Na2SrGeO4 in Cmc21 / DFT (r2SCAN) (remark: without LO-TO splitting) / ω_max(Γ) 737 cm^-1
ScRu2 in P63/mmc / r²SCAN+rVV10 / density 8.55 g cm⁻³ / energy relative to competing phases -20 meV atom⁻¹ / cohesion energy 6.25 eV/atom / N(EF) 1.00 per eV per atom
Li2CuAl in P42/mmc / r²SCAN+rVV10 / net spin moment 0.00 μB per atom
ramsdellite-type TiO2 / r²SCAN, of the electrons alone, at long wavelengths / optical refractive index 2.394 / linear birefringence 0.421 [measured: TiO2 (anatase, I41/amd): refractive index 2.55 (in air); TiO2 (rutile, P42/mnm): size of the birefringence 0.287 (mean value)]
NaIOF2 in Cmc21 / DFT (r2SCAN) / calculated VBM–CBM gap 3.02 eV
zinc-blende InSb / HSE06, on the structure from r²SCAN+rVV10, of the electrons alone, at long wavelengths / optical birefringence from the HSE06 hybrid functional 0.000 / refractive index from the HSE06 hybrid functional 3.750 [measured: refractive index 4 (zincblende, infrared)]
Tc2AlSi2 in I4/mmm, compare: mixture / RPBE against the same mixture / energy above the competing-phase mixture (RPBE) 1 meV atom⁻¹
GaAl7 in P4/mmm, temperature: 800 / PET-MAD, by classical dynamics at 300 K / linear expansion coefficient α at 300 K from uMLIP molecular dynamics 26.2 ×10⁻⁶ K⁻¹
FePdH in R3m / DFT (r2SCAN) / net spin moment 1.07 μB per atom
Rh2Sb in Pnma / DFT (r2SCAN) / ΔHf -0.37 eV/atom
KRu2As2 in I4/mmm / isotropic Eliashberg theory in PBEsol / superconducting transition temperature from isotropic Eliashberg theory 0.0 K
Ca3Al2As4 in C2/c / DFT (r2SCAN) / optical dielectric constant 8.45 / wavenumber of the lowest optical phonon at the Γ point 72 cm^-1 / highest phonon frequency at Γ with the non-analytical term correction 368 cm^-1 / mean polar phonon frequency 107 cm^-1
TbNi2Sn2 in P21/m / a learned potential, quasi-harmonic to first order, on a structure that the potential relaxed and DFT didn't / MLIP-predicted CLTE at T = 300 K, averaged over the three axes 11.1 ×10⁻⁶ K⁻¹ / average coefficient of linear thermal expansion between 300 and 1000 K from a machine-learned interatomic potential 11.5 ×10⁻⁶ K⁻¹ / Grüneisen γ (300 K, ML potential) 1.72 / thermal pressure coefficient αK_T at 300 K (MLIP) 3.59 MPa/K
ThIrBeSi2 in I4mm / rev-vdW-DF2 / ΔHf -0.72 eV/atom
KAu2As in P4/nmm / DFT (r2SCAN) / average volume per atom 26.4 Å3/atom
Ba2PdCd in Amm2 / DFT (r2SCAN) / density 5.68 g cm⁻³ / energy relative to competing phases 28 meV atom⁻¹ / cohesion energy 2.75 eV/atom / N(EF) 0.71 per eV per atom
orthorhombic SiSe2 in Ibam / hybrid DFT (HSE06) / calculated VBM–CBM gap 2.63 eV [measured: SiSe2 (phase not stated): band gap 2.4 eV]
Na3(SeO3)F in R3m / DFT (r2SCAN) / density 3.00 g cm⁻³ / energy relative to competing phases 81 meV atom⁻¹ / cohesion energy 3.73 eV/atom
CsScI3 in P63/mmc / hybrid DFT (HSE06) / calculated VBM–CBM gap 0.00 eV
BaSrHfZrO6 in F-43m / a calculation of effective masses (r²SCAN on HSE06's structure, without spin-orbit coupling) / minimum eigenvalue of the hole effective-mass tensor 2.03 mₑ / largest principal effective mass of holes 2.03 mₑ / energy separation to the next band at the valence band maximum 0.00 eV / minimum interband spacing to the next-higher band over near-edge electron states 0.00 eV / minimum energy spacing between the highest and second-highest valence bands near the band edge 0.00 eV
Li15Mg6Cu15Sb4 in R-3m, wavelength: 555, thickness: 10 / DFT-PBEsol / minimum plasma frequency over polarization directions 0.50 eV / principal plasma energy ratio ħω_p,mid/ħω_p,max 1
LuNiSi in Pnma / r²SCAN, for the best-conducting or the mean polarisation / lowest plasmon energy ħω_p (highest-conductivity or averaged polarization) 16.85 eV
WSCl4 in I4 / r²SCAN+D4 / ferroelectric double-well depth 159.3 meV atom⁻¹ / energy barrier for polarization reversal 159.3 meV atom⁻¹
CrSb2S4I in C2/m / r²SCAN+rVV10 / CBM effective mass 1.58 mₑ
PtCuBe2 in Fm-3m, pair: Cu Pt / a learned potential, in random cells that it relaxed and DFT didn't / MLFF-predicted energy of ordering for MLFF-relaxed structures not relaxed in DFT 34 meV atom⁻¹
La(HF2)3 in Pm-3 / hybrid DFT (HSE06) (remark: without LO-TO splitting) / ω_max(Γ) 1412 cm^-1
TiMnAs in Pnma / DFT (r2SCAN) / average volume per atom 14.6 Å3/atom
RbHSe in R3m / r²SCAN+rVV10 / net spin moment 0.00 μB per atom
Bi2O3 in P-421c / DFT (r2SCAN) / average volume per atom 17.4 Å3/atom [measured: volume 16.88 Å³/atom (diffraction)]
Hg3ZnSCl6 in R3 / DFT (r2SCAN) / average volume per atom 29.1 Å3/atom
Mo2BC in Cmcm / r²SCAN+rVV10 / average volume per atom 10.3 Å3/atom
AuBi in P63/mmc / isotropic Eliashberg theory in PBEsol / superconducting transition temperature from isotropic Eliashberg theory 1.2 K